Calculations on Cs$_{3}$CuO$_{3}$ (Cmcm) with r²SCAN+rVV10 yield an E$_{form}$ of -1.19 eV atom⁻¹.
With r2SCAN, we obtain for PdAs$_{2}$ (palladium diarsenide) (Pnnm) a ρ$_{calc}$ of 7.53 g/cm³, a decomposition energy ΔE$_{d}$ (compound minus competing phases) of 23 meV per atom, an atomization energy per atom of 3.60 eV atom⁻¹ and a density of states at the Fermi level of 0.26 per eV per atom. As measured, PdAs2 (pyrite, Pa-3) has a density of 7.93 g/cm³ (single crystal, calculated from the measured unit cell).
Calculations on Sr2MnNbO6 (I4/mmm) with r2SCAN yield an E$_{form}$ of -2.96 eV atom⁻¹.
With r²SCANh, we obtain for Cu$_{3}$Li$_{5}$S$_{4}$ (P$\bar{4}$2m) a computed bandgap energy of 2.76 eV.
Calculations on CrF3 (R-3c) with HSE06 yield a redshift of the HSE06 gap E$_{g}$ upon FM alignment of the moments of 0.70 eV and a HSE06 energy gap of the FM spin configuration of 4.61 eV.
With r²SCAN+rVV10, we obtain for CdO$_{3}$Po (R$\bar{3}$) a V/N of 15.0 A^3/atom.
With HSE06, we obtain for alpha-lithium aluminate (R$\bar{3}$m) a computed bandgap energy of 8.45 eV.
Calculations on AlSe$_{2}$Tl (I4/mcm) with HSEsol yield a computed minimum direct band gap of 0.88 eV and a ρ$_{calc}$ of 6.38 g/cm³.
With r²SCAN+rVV10, we obtain for AuCs$_{2}$I$_{6}$Rh (Fm$\bar{3}$m) a ρ$_{calc}$ of 6.08 g/cm³, a decomposition energy ΔE$_{d}$ (compound minus competing phases) of 90 meV per atom, an atomization energy per atom of 2.76 eV atom⁻¹ and a density of states at the Fermi level of 0.24 per eV per atom.
Calculations on Ba$_{2}$O$_{6}$PbTi (Fm$\bar{3}$m) with PBE yield a V/N of 14.5 A^3/atom.
Calculations on Ti4FeSi3 (I4/mcm) with r2SCAN yield a ρ$_{calc}$ of 4.80 g/cm³, a decomposition energy ΔE$_{d}$ (compound minus competing phases) of 22 meV per atom, an atomization energy per atom of 5.40 eV atom⁻¹ and a density of states at the Fermi level of 0.67 per eV per atom.
Calculations on full-Heusler Ba$_{2}$HgPb with r²SCAN+rVV10 yield an E$_{form}$ of -0.75 eV atom⁻¹.
Calculations on ordered K$_{2}$Cd$_{0.5}$Zn$_{0.5}$S$_{2}$ (Pccm) with r²SCAN+rVV10 yield a net spin moment of 0.00 μB per atom.
With r²SCAN+U, we obtain for CoFeH$_{2}$O$_{4}$ (Pm) a V/N of 7.7 A^3/atom.
Calculations on NbSb$_{5}$U$_{3}$ (P6$_{3}$/mcm) with r²SCAN+rVV10 yield an E$_{form}$ of -0.58 eV atom⁻¹.
Calculations on CuF$_{6}$MnRb (C2/m) with r²SCAN+U yield a V/N of 15.3 A^3/atom.
Calculations on AgF$_{6}$KPd (F$\bar{4}$3m) with r2SCAN yield an E$_{form}$ of -1.84 eV atom⁻¹.
With r2SCAN, we obtain for As$_{2}$O$_{3}$ (arsenic trioxide) (Cc) a r2SCAN-calculated ε$_{inf}$ of 3.57.
Calculations on BaGe$_{2}$S$_{4}$ (C2) with r2SCAN yield an E$_{form}$ of -0.98 eV atom⁻¹.
With r²SCAN+rVV10, we obtain for ThCl$_{4}$ (thorium tetrachloride) (I422) a computed bandgap energy of 3.38 eV.
Calculations on tetragonal sodium thiophosphate with r2SCAN yield a V/N of 21.3 A^3/atom. In the lab, Na3PS4 (P-421c) shows a volume of 21.44 Å³/atom (300 K, diffraction).
Calculations on cubic perovskite CsF$_{3}$Hg with PBE0 yield a computed minimum direct band gap of 5.50 eV, a ρ$_{calc}$ of 6.62 g/cm³ and a decomposition energy ΔE$_{d}$ (compound minus competing phases) of -16 meV per atom.
With evGW0, we obtain for O$_{8}$RbS$_{2}$Sc (P$\bar{3}$) a computed bandgap energy of 9.30 eV.
With r2SCAN, we obtain for AuYb$_{2}$ (Pnma) a V/N of 26.5 A^3/atom. When it is measured, the volume is 27.98 Å³/atom (diffraction).
With r²SCAN+D4, we obtain for F$_{4}$O$_{4}$Pt$_{3}$ (C2/m) a V/N of 12.3 A^3/atom.
Calculations on BaZnOS (Cmcm) with HSEsol yield a V/N of 18.9 A^3/atom. As measured, it has a volume of 19.47 Å³/atom (240 K, diffraction).
With r²SCAN+rVV10, we obtain for As$_{2}$Be$_{4}$Mn$_{2}$Te$_{3}$ (I$\bar{4}$m2) an E$_{form}$ of -0.37 eV atom⁻¹.
With PBEsol, we obtain for F$_{3}$KNbO (P4mm) a ρ$_{calc}$ of 3.09 g/cm³.
Calculations on Mo$_{4}$NiP (P4/mcc) with r2SCAN yield a computed bandgap energy of 0.00 eV.
Calculations on LiErRh2 (#225) (compare: mixture) with PBEsol against the same mixture yield a PBEsol energy relative to the mixture of competing phases of 76 meV per atom.
With HSE06, we obtain for AuKO (Imma) a V/N of 30.8 A^3/atom.
With r2SCAN, we obtain for C$_{3}$Ta$_{2}$W (P6$_{3}$/mmc) (NSP calculation) a ρ$_{calc}$ of 14.89 g/cm³, an atomization energy per atom of 8.20 eV atom⁻¹ and a density of states at the Fermi level of 0.23 per eV per atom.